Simulation summary

Within r2SCAN+U, ErV3O9 (C2/c) is found to have an E_form of -2.70 eV per atom.
Within r2SCAN meta-GGA, Ni3Zn22 (C2/m) is found to have an E_form of -0.13 eV per atom.
Within DFT (PBEsol), Ti6Ga2C (P4/mmm) is found to have an E_form of -0.52 eV per atom.
Within HSE06 hybrid DFT, ordered Sr0.2Ca0.8O (No. 87) is found to have an E_form of -2.93 eV per atom.
Within r2SCANh, BiCu8In7Se8S8 (No. 5) is found to have an E_form of -0.59 eV per atom.
MnFeCo14 (No. 65) was studied in r2SCAN meta-GGA, where its E_form equals -0.06 eV per atom.
La4RuSi5O18 (No. 1) was studied in PBE0, where its E_form equals -2.97 eV per atom.
BiOI (No. 129) was studied in HSE06 hybrid DFT, where its E_form equals -0.93 eV per atom.
Within r2SCAN meta-GGA, Bi2InO4F (No. 10) is found to have an E_form of -1.66 eV per atom.
Within r2SCAN meta-GGA, SrIrAl4Ge2 (No. 123) (NSP calculation) is found to have an E_form of -0.66 eV per atom.
Mg3ZnTe4 (Pmn21) was studied in r2SCAN+rVV10, where its E_form equals -0.89 eV per atom.
Within HSE06 hybrid DFT, Ca3GeBr2 (No. 71) is found to have an E_form of -1.40 eV per atom.
Within r2SCAN meta-GGA, Mn2Pd3 (I4/mmm) is found to have an E_form of -0.48 eV per atom.
Within r2SCAN+rVV10, Cu2Al2TeS3 (No. 5) is found to have an E_form of -0.79 eV per atom.
Within r2SCAN+rVV10, GeNbTe6 (No. 11) (NSP calculation) is found to have an E_form of -0.13 eV per atom.
AgZnGaSe3 (No. 20) was studied in r2SCAN meta-GGA, where its E_form equals -0.63 eV per atom.
Within r2SCAN meta-GGA, BaScCl5 (No. 15) is found to have an E_form of -2.58 eV per atom.
CuZr4S8 (No. 216) was studied in r2SCAN meta-GGA, where its E_form equals -1.66 eV per atom.
Within HSE06 hybrid DFT, BiAuO2 (No. 63) is found to have an E_form of -0.63 eV per atom.
Within r2SCAN meta-GGA, Sc3InO6 (No. 146) is found to have an E_form of -3.31 eV per atom.
Within r2SCAN meta-GGA, Sr16Y8Ta7SbO48 (No. 87) is found to have an E_form of -3.40 eV per atom.
Within r2SCAN meta-GGA, GaNb4Se8 (F-43m) is found to have an E_form of -0.97 eV per atom.
In experiments on Sr3Al2O6 (Pa-3), the formation enthalpy is -3544.7 kJ/mol (298 K). Sr3Al2O6 (R-3) was studied in r2SCAN+rVV10, where its E_form equals -3.23 eV per atom.
Experimentally, HoFeO3 (Pnma) has a formation enthalpy of -1364 kJ/mol (298.15 K, solid-state electrochemical cells and DSC). HoFeO3 perovskite was studied in r2SCAN+rVV10, where its E_form equals -2.91 eV per atom.